Q: What does r2SCAN+SOC give for Ca3SiS (P3m1)?
A: The atomic volume is 28 Å3/atom.

When Na (bcc, Im-3m) is measured, the Poisson's ratio is 0.34 (298 K, annealed).
Q: What does DFT-PBEsol give for Na (I4/mmm)?
A: The elastic stiffness c13 is 7.39 GPa, the elastic stiffness c33 is 8.96 GPa, the elastic stiffness c44 is 6.32 GPa and the ν (Hill average) is 0.341.

Q: What does rigid-ion Morse (force field) give for ordered Mg0.5Zn0.5O (P-4m2) (-2.4% equibiaxial strain in (110), other strain components zero)?
A: The energy relative to the unstrained structure is 12.75 meV per atom and the average in-plane stress (tensile positive) is -7.586 GPa.

Task: estimate the DFT (r2SCAN) result for tetragonal NbAgO3.
Answer: total energy with respect to the Pm-3m structure -17.34 meV per atom

Q: What does PET-MAD-S 1.6 (machine-learned potential) give for PbInLi2 (Fm-3m) (biaxially strained by +1% in the (001) plane)?
A: The atomic volume is 21 Å3/atom.

As measured, Ni (Fm-3m) has a bulk modulus of 190 GPa (fcc).
Q: What does DFT (LDA) give for Ni (Fm-3m)?
A: The B0 is 251 GPa.

Task: estimate the DFT-PBEsol result for ordered W0.5Mo0.5N (P6_3/mmc) ([0001] axis strained uniaxially by +0.75%).
Answer: lattice parameter along the a axis 2.826 Å, length of lattice vector c 11.51 Å, ρ_calc 12.84 g/cm^3, average nearest-neighbor distance ⟨dNN⟩ 2.164 Å, shortest W–neighbor distance in the first coordination shell 2.200 Å and maximum first-shell W–neighbour separation r_max 2.200 Å

Task: estimate the LDA+U result for a 2D sheet of CrCl3.
Answer: IP 7.7 eV

Task: estimate the DFT-PBE result for NbCu3Se3S (R3m) (+2% equibiaxial strain in (11-20), other strain components zero).
Answer: directionally averaged hole effective mass (harmonic mean) 0.684 m0, energy relative to the unstrained structure 4.246 meV per atom and average in-plane stress (tensile positive) 1.552 GPa

Task: estimate the PET-OMat-S (machine-learned potential) result for Bi2PdPtY2 (R3m) (under +2.25% shear between [11-20] and [1-100]).
Answer: energy relative to the unstrained structure 1.668 meV per atom and σ_shear 0.933 GPa

Q: What does rev-vdW-DF2 give for WSSe (P3m1) (remark: doubtful: it includes the strain energy of another functional's geometry)?
A: The E_rel (reference: P-6m2 ordering, 30% unlike pairs) is -4.371 meV per atom.

In experiments on SiO2 (P6222), the volume is 13.23 Å³/atom (diffraction).
Task: estimate the PBE+D3(BJ) result for SiO2 (P6222).
Answer: atomic volume 14 Å3/atom